Computed values

Q: What does PW91 give for the (001) surface of Fe2Co3 in I4/mmm (14.2 Å film)?
A: The magnetic moment per atom is 2.14 Bohr magnetons per atom.

Q: What does r²SCAN give for a rock-salt HfC(001) slab (11.6-Å-thick slab) (remark: doubtful: it includes the strain energy of another functional's geometry)?
A: The surface energy γ is 1.88 J/m².
When HfC (phase not stated) is measured, the mean surface energy is 2.13 J/m² (1723 K, multiphase equilibrium).

Task: estimate the MS2 result for an ordered Sc₀.₆In₀.₂Al₀.₂N(110) slab in I4mm, tetragonal (8.9-Å-thick slab).
Answer: EA 2.85 eV

Task: estimate the HSE06+D3(BJ) result for a 2D form of 6H-CdI₂ in P3̄m1, trigonal (1 monolayer).
Answer: ionization energy 6.96 eV

Task: estimate the rSCAN result for a Sn_Zr center (site 3 of 3) in ordered Hf₀.₁₂₅Zr₀.₈₇₅N in I4/mmm, tetragonal (doped with 7.14% tin).
Answer: N(E) within ~0.4 eV of E_F 0.334 states/eV per atom

Q: What does MS2 give for OsSb2 in Pnnm (remark: doubtful: it includes the strain energy of another functional's geometry)?
A: The heat of formation is -0.06 eV/atom.
Measurements on it find a formation enthalpy of -22.2 kJ/mol (powder, high-temperature direct synthesis calorimetry).

Task: estimate the PBE+D3 result for an α-cristobalite SiO₂(001) slab (8.8-Å-thick slab).
Answer: theoretical E_g 4.00 eV
Measurements on bulk SiO2 (phase not stated) find a band gap of 8.8 eV (approximate value).

Q: What does WC give for a TaMo₃N₄(101̄0) slab in P3̄m1, trigonal (7.4-Å-thick slab) (remark: doubtful: it includes the strain energy of another functional's geometry)?
A: The surface energy γ is 2.48 J/m².

Task: estimate the PBEsol result for a Cu_Fe center (site 3 of 3) in Fe₇Ru in P6̄m2, hexagonal (site fraction 1/21) (remark: doubtful: it relaxed to a cell whose proportions differ from the given one's by over 8%).
Answer: N(E) within ~0.4 eV of E_F 1.195 states/eV per atom, spin polarization around the Fermi energy 4.89 %, net μ_spin per cell 6.279 Bohr magnetons and maximum atom-resolved spin moment 1.338 Bohr magnetons

Q: What does PBEsol give for a neutral Oᵢ center in KMnAs in P4/nmm, tetragonal (24-atom simulation cell) (remark: doubtful)?
A: The N(E) within ~0.4 eV of E_F is 0.341 states/eV per atom and the spin polarization around the Fermi energy is 5.32 %.

Task: estimate the PBE result for a Si_As center in B₃As₂Sb in Imm2, orthorhombic (site fraction 1/10) (remark: doubtful: it includes the strain energy of another functional's geometry).
Answer: energy of substitution 0.38 eV

Task: estimate the HSE06 result for a sheet of SnNbVS6 in Cm (2 layers).
Answer: magnetic moment per atom 0.22 Bohr magnetons per atom

Q: What does PBE give for the (100) surface of BaZnAsF in P4/nmm (6.3 Å film)?
A: The theoretical E_g is 0.66 eV.

Task: estimate the PBE+D3(BJ) result for a 2D form of HfSnSe₄ in P2/m, monoclinic (1 monolayer).
Answer: energy of cleavage 0.37 J/m²

Task: estimate the WC result for a Pb_Al center (site 2 of 4) in InAl₂N₃ in P3m1, trigonal (doped with 25% lead) (remark: doubtful).
Answer: net μ_spin per cell 0.000 Bohr magnetons and maximum atom-resolved spin moment 0.000 Bohr magnetons

Task: estimate the r²SCAN result for P substituting for Ge in Si4C3Ge in Amm2 (1 in 4).
Answer: energy of substitution -1.70 eV